TASK gives CaAu<sub>2</sub>SiSe<sub>2</sub>Te<sub>2</sub> (C2, no. 5) an electron effective mass m* of 0.33 m_e. r2SCAN predicts that AlB2-type TiB<sub>2</sub> (P6/mmm, no. 191) has an E<sub>form</sub> of -1.12 eV/atom. When it is measured, the formation enthalpy is -294.1 kJ/mol (298 K, calorimetry). mBEEF gives L12 Mn<sub>3</sub>Ge (Pm-3m, no. 221) (biaxially strained by -2% in the (001) plane) a near-Fermi-level density of states (DOS, window half-width ≈ 0.2 eV) of 0.777 states/eV per atom, an average band velocity magnitude at E<sub>F</sub> of 1.565 10⁵ m/s, a DOS spin polarization near E<sub>F</sub> of -70.37 %, a max. atomic spin moment m<sub>s</sub> of 2.417 μB, an energy relative to the unstrained structure of 3.078 meV/atom and an avg. in-plane stress (+ = tension) of -2.330 GPa. When unstrained Mn3Ge (Pm-3m) is measured, the ordered moment is 0.87 μB (powder, for Mn, saturation magnetisation per Mn). PBEsol predicts that AlNbN<sub>2</sub> (I4<sub>1</sub>/amd, no. 141) has a C<sub>33</sub> of 671.0 GPa, a C<sub>44</sub> of 147.0 GPa, a Poisson's ratio (Hill) of 0.250, a longitudinal sound velocity v<sub>l</sub> (polycrystalline) of 9.077 km s⁻¹, a transverse wave speed c<sub>T</sub> in a polycrystalline solid of 5.238 km s⁻¹ and a Debye temperature (elastic) of 814.9 K. PBEsol+SOC gives Fe<sub>4</sub>NbSc (F-43m, no. 216) a magnetization M of 1.00 Bohr magnetons per atom. Experimentally, Sc0.5Nb0.5Fe2 (alloy, P63/mmc) has a saturation moment per atom of 0.1433 μB (4 K, magnetometry). r2SCAN gives Hf<sub>2</sub>N<sub>2</sub>Te (Immm, no. 71) (remark: doubtful) an electron effective mass m* of 0.39 m_e. HSE06 predicts that CsICl<sub>2</sub> (P6<sub>3</sub>/mmc, no. 194) has a calculated bandgap energy of 3.60 eV. HISS gives Ti<sub>2</sub>B (R3m, no. 160) a near-Fermi-level density of states (DOS, window half-width ≈ 0.2 eV) of 0.415 states/eV per atom. PBEsol gives Sn3GeSi6 (R3m) (+3.38% shear strain between [0001] and [11-20]) a lowest Γ-point phonon frequency excluding acoustic modes (imaginary reported as negative) of 38.43 1/cm. r2SCAN gives MoV2N (P4/nmm) a lowest Γ-point phonon frequency excluding acoustic modes (imaginary reported as negative) of 97.26 1/cm. r2SCAN gives ZnCaBaTe<sub>3</sub> (Cmcm, no. 63) (shear strain of +4.5% between the [001] and [100] directions) (remark: without LO-TO splitting) a maximum zone-center phonon frequency (no LO-TO splitting) of 203 1/cm. optPBE-vdW gives ScCu4Cd (F-43m) (+1.2% biaxial strain in the (110) plane) a near-Fermi-level density of states (DOS, window half-width ≈ 0.2 eV) of 0.492 states/eV per atom, an energy relative to the unstrained structure of 2.353 meV/atom and an avg. in-plane stress (+ = tension) of 2.214 GPa. LMBJ predicts that CdZn7Se2Te6 (Pmm2) has a calculated bandgap energy of 2.10 eV. HSE06 predicts that GaY<sub>3</sub>O (Pm-3m, no. 221) has an E<sub>form</sub> of -1.47 eV/atom. PBEsol predicts that Sr2Mg2PdPtSi4 (C222) (+1.5% biaxial strain in the (100) plane) has an atomic volume of 19.5 Å3/atom. r2SCAN gives GeO<sub>2</sub> (Ima2, no. 46) (ε_[100] = -1%, uniaxial) a b-axis lattice constant of 8.428 angstrom, a c of 5.096 angstrom, a crystallographic density D<sub>x</sub> of 3.001 g/cm³ and a strain averaged over the two transverse directions of 0.739 %. When unstrained GeO2 (α, tetragonal, P42/mnm) is measured, the density is 6.239 g/cm³ (293 K).